Calculated properties

DFT-r2SCAN predicts that ScAuSi in P-6m2 has a formation energy of -0.8 eV per atom. DFT-r2SCAN predicts that Pt6Sn2P in I4/mmm has a volume of 17 Å³ per atom. Our DFT code (LDA, charged gate) gives Cl|Si6|H at +1.5% strain with 24×10¹² holes per cm² a Stark shift of the gap of -33 meV, a gate voltage of -3.04 V and a capacitance-equivalent thickness of 1.50 nm. r2SCAN+rVV10 predicts that NbAs2 (niobium diarsenide) in C2/m has a volume of 18 Å³ per atom. In experiments on it, the volume is 18.01 Å³/atom (295 K, diffraction). DFT-r2SCAN gives NbP in I41md a formation energy of -1.1 eV per atom. DFT-PBE predicts that CsFe2P2 in I4/mmm has a net magnetic moment of 0.0 μB per atom. DFT-r2SCAN gives ScNiAs in F-43m a density of 6.10 g/cm³, an energy above competing phases of 7 meV/atom and a cohesive energy of 4.93 eV/atom. DFT-HSE06 gives LiSbF6 (lithium antimony hexafluoride) in R-3 a calculated least direct gap of 7.80 eV. DFT-PBE gives the (001) surface of YZrBi in P4/nmm a surface energy of 0.7 J/m². VASP (HSE06, coarse mesh) predicts that AlIn3Sb4 has a log10 of the direct electron Auger coefficient Cn of -29.50 cm⁶/s, a log10 of the direct hole Auger coefficient Cp of -29.16 cm⁶/s and a height of the lowest X or L valley of 0.380 eV. DFT-r2SCAN predicts that Rb2Al2As2O7 in R-3m has a formation energy of -2.3 eV per atom. DFT-PBEsol gives GaInAs2 on GaAs at +0% strain, cation first a size of the barrier's strain of 3.63 %. PBEsol Born-Oppenheimer dynamics gives knock-on displacement of Al in GaP at a strain of +1.9% a displacement threshold of 9.09 eV. DFT-r2SCAN predicts that the (103) surface plane of LaCu2Si2 in I4/mmm has a work function of 3.8 eV. VASP (r2SCAN) gives silicon doped with gallium to 1×10¹⁵ cm⁻³ under a strain of +0.4% (remark: the next with an even envelope) a splitting to the next level of 29.6 meV. r2SCAN+rVV10 gives the (001) surface plane of Ra3In2O5I2 in I4/mmm a semilocal ionisation energy of 6.73 eV and a semilocal electron affinity of 5.22 eV. DFT-r2SCAN gives LaPtP in P-6m2 a volume of 21 Å³ per atom. the study of a defect (r2SCAN, against HSE06's band edges) gives an O substitutional on N in LaWN3 (lanthanum tungsten nitride) in R3c a defect's formation energy in mid-gap, under the growth that favours it of -0.49 eV. DFT-r2SCAN predicts that CrB-type scandium monosilicide in Cmcm has a surface energy of the lowest termination of the easiest face of 1.21 J/m² and a work function of the lowest termination of the easiest face of 2.57 eV. DFT-r2SCAN predicts that TlAsSe2 in P21 has a formation energy of -0.3 eV per atom. DFT-r2SCAN predicts that La2NS in R-3m has a density of 6.15 g/cm³, a cohesive energy of 5.89 eV/atom and a states at Fermi level of 0.40 per eV per atom. DFT-HSE06 predicts that Pr2SnO2S3 in Pnma has a density of 5.40 g/cm³ and an energy above competing phases of 12 meV/atom. DFT-HSE06 predicts that CeThN3H in P3m1 has a calculated least direct gap of 2.39 eV. DFT-PBE gives the (111) surface of SrPb in Cmcm a surface energy of 0.4 J/m².